Computed values

Sr$_3$BPO$_3$ (space group P6$_3$/mmc, hexagonal) was studied in r2SCAN+D3(BJ), where its static dielectric constant κ equals 12.
Within PET-MAD-S 1.6 (machine-learned potential), MgScIrPt (space group P4mm) is found to have a softest optical mode frequency at q = 0 (negative if unstable) of 108.4 1/cm.
cesium calcium chloride (Cs$_2$CaCl$_4$) (space group I4/mmm, tetragonal) was studied in HSE06 hybrid DFT, where its cell volume per atom equals 36 Å^3/atom.
lanthanum lithium fluoride (LaLi$_5$F$_8$) (space group I$\bar{4}$m2, tetragonal) was studied in HSE06 hybrid DFT, where its unit-cell parameter a equals 6.910 Å, its cell parameter along the c axis equals 6.526 Å, its D$_{calc}$ equals 3.470 g/cc and its average nearest-neighbor distance equals 1.947 Å.
hafnium zirconium nitride (HfZr$_2$N) (space group C2, monoclinic) was studied in DFT-LDA, where its DOS within ~0.4 eV of E$_F$ equals 0.704 states/eV per atom and its mixing energy relative to Hf$_3$N and Zr$_3$N in the P6322 structure equals 4.896 meV/atom.
Within HISS, LaSbO$_4$ (space group C2/c, monoclinic) is found to have a calculated electronic band gap of 5.4 eV.
Within DFT-LDA, gallium aluminum arsenide (GaAl$_6$As$_7$) (space group R3m, rhombohedral) is found to have a m$_e$* of 0.11 m0.
cesium molybdenum fluoride (Cs$_2$MoF$_5$) (space group P4/mmm, tetragonal) (+1.5% biaxial strain in the (001) plane) was studied in r2SCAN meta-GGA (remark: not the ground state; without LO-TO splitting), where its highest Γ-point phonon frequency equals 500 1/cm.
Within SG4, Zr$_4$SbC$_2$As (space group P$\bar{6}$m2, hexagonal) (remark: doubtful: the average over energy may be far from the value at the Fermi level itself, and can even change the other way) is found to have a DOS within ~0.2 eV of E$_F$ of 0.467 states/eV per atom.
Within DFT (PBEsol), ordered Ga$_{0.2}$Al$_{0.8}$As (space group I$\bar{4}$m2, tetragonal) is found to have a static dielectric constant κ of 12.
Within DFT (PBEsol), Al$_3$PAsSb (space group Cm, monoclinic) is found to have a speed of sound (shear waves, polycrystal) of 3.220 km/s and an elastic-constant Debye temperature T$_D$ of 370.2 K.
Within HISS, intermetallic TiCuZn (space group P4mm, tetragonal) (on the lattice of TiRhZn) is found to have a calculated electronic band gap of 0.0 eV.
CaLaPdZn (space group Amm2) was studied in MACE-MPA-0 (machine-learned potential), where its formation energy equals -0.6 eV atom⁻¹.
Within HSE06 hybrid DFT, aluminum antimonide (AlSb) (space group P6$_3$/mmc, hexagonal) (+1% biaxial strain in the (0001) plane) (remark: without LO-TO splitting) is found to have a highest Γ-point phonon frequency of 304 1/cm. Experiment gives unstrained AlSb (F-43m) a highest zone-centre phonon of 319 cm⁻¹ (infrared reststrahlen reflectivity).
Hf2Pt2ZnHg (space group C2/m) (+1.6% biaxial strain in the (001) plane) was studied in r2SCAN meta-GGA, where its unit-cell parameter a equals 9.071 Å, its cell parameter along the b axis equals 4.485 Å, its cell parameter along the c axis equals 5.381 Å, its D$_{calc}$ equals 15.41 g/cc, its average nearest-neighbor distance equals 2.721 Å and its shortest bond length from Zn to its first coordination sphere equals 2.691 Å.
SrMg$_2$Si$_2$O$_7$ (space group Imm2, orthorhombic) was studied in AK13, where its m$_e$* equals 0.53 m0.
Rh2As2SeS (space group Pm) was studied in MACE-MPA-0+D3(BJ) (machine-learned potential), where its highest zone-center phonon frequency of the computed cell equals 312.8 1/cm and its mixing energy relative to RhAsS and RhAsSe in the Pmn21 structure equals 11.04 meV/atom.
Within DFT (PBEsol), Sn5S4Se (space group R-3m) is found to have a softest optical mode frequency at q = 0 (negative if unstable) of 19.99 1/cm.
intermetallic TiCu$_2$ (space group Fd$\bar{3}$m, cubic) was studied in SevenNet-l3i5 (machine-learned potential), where its isotropic shear modulus μ (Hill approximation) equals 50.16 GPa, its VRH Young's modulus equals 134.4 GPa, its ΔE (vs. P6/mmm phase) equals 57.45 meV/atom, its Poisson's ratio (Voigt–Reuss–Hill average) equals 0.340, its v$_L$ (polycrystal) equals 5.373 km/s and its speed of sound (shear waves, polycrystal) equals 2.646 km/s.
In3PAsSb (space group P3m1) was studied in DFT (PBEsol), where its isotropic shear modulus μ (Hill approximation) equals 24.45 GPa, its VRH Young's modulus equals 63.54 GPa, its elastic tensor component C$_{11}$ equals 89.17 GPa, its elastic tensor component C$_{12}$ equals 36.56 GPa, its elastic tensor component C$_{13}$ equals 31.03 GPa and its elastic tensor component C$_{33}$ equals 99.39 GPa.
monoclinic HfO$_2$ (at 6 GPa) was studied in DFT (PBEsol), where its bulk modulus equals 191 GPa. As measured, HfO2 (P21/c) has a bulk modulus of 195 GPa (X-ray diffraction under pressure).
Within r2SCAN meta-GGA, zirconium indium silicide (Zr$_6$InSi) (space group Pm$\bar{3}$, cubic) is found to have a calculated electronic band gap of 0.0 eV.
lanthanum platinum silicide (LaPt$_2$Si$_2$) (space group I4/mmm, tetragonal) was studied in HSE06 hybrid DFT, where its calculated electronic band gap equals 0.0 eV. When LaPt2Si2 (CaBe2Ge2 type, P4/nmm) is measured, the band gap is 0 eV (a metal, no gap).
Within HSE06 hybrid DFT, B$_4$N$_3$As (space group P3m1, trigonal) (-1.2% biaxial strain in the (0001) plane) is found to have a calculated electronic band gap of 0.0 eV.
Within N12, Sr$_2$MnHgO$_2$Se$_2$ (space group Cm, monoclinic) is found to have a formation energy of -1.4 eV atom⁻¹.
Within DFT (PBEsol), titanium gallium germanide (Ti$_4$GaGe) (space group P$\bar{6}$m2, hexagonal) (on the lattice of Ti4GaSn) is found to have a DOS within ~0.2 eV of E$_F$ of 1.050 states/eV per atom.
Sr3AlPO3 (space group P63/mmc) was studied in r2SCANh, where its calculated electronic band gap equals 1.8 eV.
Within DFT (PBEsol), CsBe$_2$BO$_3$F$_2$ (space group R32, rhombohedral) (remark: without LO-TO splitting) is found to have a highest Γ-point phonon frequency of 1282 1/cm.
Within TASK, Ag2CdGeTe2Se2 (space group C2) (+0.75% biaxial strain in the (100) plane) is found to have a calculated electronic band gap of 0.7 eV.
CaZn5As4 (space group P-3m1) was studied in DFT (PBEsol), where its cell volume per atom equals 19 Å^3/atom.
Cu$_2$ZnSiSe$_4$ (space group Pmn2$_1$, orthorhombic) was studied in r2SCAN meta-GGA, where its formation energy equals -0.5 eV atom⁻¹.
Within SevenNet-0 (machine-learned potential), Li$_2$Ga$_2$SSe$_3$ (space group C2, monoclinic) is found to have a cell volume per atom of 23 Å^3/atom.